DFT results

Formula	Space group	Case	experiment	Functional	Incompressibility [GPa]
ordered Sn1.5Ge0.5C	I-4m2	-	-	PET-OMat-S (machine-learned potential)	77
zinc-blende SiGe	F-43m	-	-	PBEsol	82
In2AlN3	I-4m2	-	-	MACE-MPA-0 (machine-learned potential)	137
BaRbFe4As4	Cmmm	-	-	SevenNet-l3i5 (machine-learned potential)	61
Au3AgIn	P3m1	-	-	LDA	129
Rb2KNbO8	I-42m	-	-	PBEsol	32
Cu3AgBr4	P-43m	-	-	PBEsol	49
ordered Ga0.8Al0.2P	I-4	-	-	PET-MAD-S 1.6+D3(BJ) (machine-learned potential)	82
Zn2PBr	R3m	-	-	LDA	46
Ni4N	Pm-3m	-	-	PBEsol	236
VFe	Pm-3m	-	bulk modulus = 176 GPa (ultrasonic pulse-echo)	PBEsol	237
ZnZrF6	Fm-3m	on the lattice of NiZrF6	-	MACE-MPA-0 (machine-learned potential)	96
Mg2AsH	P4/mmm	-	-	PBEsol	62
Be3ZnS2Se2	P3m1	-	-	MACE-MPA-0 (machine-learned potential)	80
In3GaN2As2	P3m1	-	-	MACE-MPA-0 (machine-learned potential)	75
Cd2HgTe3	P3m1	-	-	PBE	35